DFT-r2SCAN predicts that Sn4 Y2 Zr3 [P21/c, No. 14] has a V/N of 24.7 Å³ per atom.
r2SCAN+rVV10 predicts that Cl3 H9 N3 Sc1 [P-1, No. 2] has a V/N of 11.7 Å³ per atom.
r2SCAN+U+rVV10 predicts that Br8 Mn1 Sn3 [R-3m, No. 166] has a V/N of 32.4 Å³ per atom.
r2SCAN+rVV10 gives C12H12F12 [P-1] a V/N of 9.1 Å³ per atom. Experiment gives C12H12F12 (P-1) a volume of 10.16 Å³/atom (293 K, diffraction).
DFT-r2SCAN predicts that K3InF6 [Pn-3] has a V/N of 18.0 Å³ per atom. Measurements on K3InF6 (Fd-3) find a volume of 17.36 Å³/atom (diffraction).
DFT-r2SCAN gives Ag4OF3 [C2/m] a V/N of 14.0 Å³ per atom.
r2SCAN+rVV10 predicts that At2 C1 Lu2 [P-3m1, No. 164] has a V/N of 26.6 Å³ per atom.
DFT-r2SCAN gives Ga1 Sn3 Ti12 [Pmmm, No. 47] a V/N of 17.7 Å³ per atom.